DFT results

compound, space group, method, volume [A^3/atom], measured
tetragonal ThNAt, #129, PET-MAD-S 1.6+D3(BJ) (machine-learned potential), 27.5, -
tetragonal Zn3Ti2Hf, #123, DFT-r2SCAN, 16.0, -
Ti2CuAl, P21/m, DFT-r2SCAN, 15.2, -
triclinic Sn8Au7AgSb8, #1, PET-MAD-S 1.6 (machine-learned potential), 25.5, -
tetragonal PtNi3La2Si4, #115, r2SCAN+rVV10, 16.4, -
orthorhombic Pd2Se3, #63, r2SCAN+D3(BJ), 22.6, -
W3MoN4, Pmn21, DFT-r2SCAN, 10.2, -
monoclinic HfWTeS3, #8, r2SCAN+rVV10, 22.3, -
Sr4Cu4SbAs3, I4mm, DFT-PBEsol, 22.2, -
tetragonal Ga2Cs4H8ClF, #139, PET-MAD-S 1.6+D3(BJ) (machine-learned potential), 23.6, -
L12 AgPd3, -, DFT-r2SCAN, 15.4, -
orthorhombic NiPdSr2As4, #38, SevenNet-l3i5 (machine-learned potential), 21.3, -
tetragonal titanium phosphide, #109, DFT-PBEsol, 15.1, -
tetragonal AgRuTi4, #123, PET-OMAD-S (machine-learned potential), 15.8, -
tetragonal Ni4Hf, #87, r2SCAN+rVV10, 12.1, -
Ni3Sn, P63/mmc, DFT-r2SCAN, 12.5, volume = 12.89 Å³/atom (diffraction)
tetragonal Ag3La5, #123, DFT-r2SCAN, 29.9, -
K4OBr2, I4/mmm, DFT-PBEsol, 30.8, volume = 31.25 Å³/atom (diffraction)
Hf3CoGe2, Pnma, PET-OMat-S (machine-learned potential), 17.9, -
tetragonal Sc5SiS4, #87, DFT (LDA), 17.1, -
rock-salt ScSe, Fm-3m, DFT-PBEsol, 19.6, volume = 20.09 Å³/atom (diffraction)
monoclinic YPTe, #11, DFT-r2SCAN, 24.6, -
La3Fe2N3P2, I4/mmm, DFT-PBEsol, 14.9, -
orthorhombic CdCa2O3, #71, DFT-HSE06, 13.5, -
cubic AlTi3C, #221, MACE-MPA-0 (machine-learned potential), 14.3, -
monoclinic Cr3VNb2W2C6, #6, DFT-r2SCAN, 10.4, -
Cu3Ge, P63/mmc, SevenNet-0 (machine-learned potential), 12.8, -
L12 Pt3In, Pm-3m, DFT-PBEsol, 15.9, volume = 15.86 Å³/atom (diffraction)
Ta2Co, I4/mcm, HSEsol, 14.9, volume = 15.49 Å³/atom (diffraction)
cubic AlInScY, #216, DFT-PBEsol, 22.2, -
monoclinic Al4Ga3InN2P6, #8, MACE-MPA-0 (machine-learned potential), 19.1, -
orthorhombic Al3Ir, #62, PET-OMAD-S (machine-learned potential), 15.9, -